Simulation summary

At the DFT (PBEsol) level, CuAu-ordered GaAlN2 [P-4m2] (+1.6% biaxial strain in the (001) plane) shows a volume of 11 Å³/atom.

According to DFT (PBEsol), AlB2-type YB2 [P6/mmm] has a volume of 12 Å³/atom. In experiments on it, the volume is 12.12 Å³/atom (diffraction).